{"compound": "HgZnSe2", "space_group": "R3m", "method": "DFT-PBEsol", "E_form [eV atom⁻¹]": -0.40}
{"compound": "rock-salt LaSe", "method": "PET-OMat-S (machine-learned potential)", "volume per atom [Å³ per atom]": 28.4, "observed": "volume 27.65 Å³/atom (diffraction)"}
{"compound": "GaYScN₃", "space_group": "P3m1, #156", "system": "on the lattice of ScInGaN3", "method": "DFT-r2SCAN", "computed E_g [eV]": 1.12}
{"compound": "ordered ZnTe₀.₇₅Se₀.₂₅", "space_group": "P-43m, #215", "method": "DFT-PBEsol", "remark": "doubtful", "static ε_r": 11.5}
{"compound": "CdYGe", "space_group": "P6₃/mmc, #194", "method": "r2SCAN+D3(BJ)-ATM+SOC", "volume per atom [Å³ per atom]": 21.8}
{"compound": "D022 Ga₃Ta", "system": "-1.2% biaxial strain in the (001) plane", "method": "PBEsol+SOC", "DOS near E_F (about ±0.2 eV) [states/eV per atom]": 0.183, "Fermi-surface average of v_F [10⁵ m/s]": 3.640}
{"compound": "L10 AuCu", "space_group": "P4/mmm", "method": "DFT-PBEsol", "volume per atom [Å³ per atom]": 14.2, "observed": "volume 14.39 Å³/atom (diffraction)"}
{"compound": "AlRuNi", "space_group": "P3m1, #156", "method": "DFT-PBE", "DOS near E_F (about ±0.2 eV) [states/eV per atom]": 0.932, "Fermi-surface average of v_F [10⁵ m/s]": 2.421}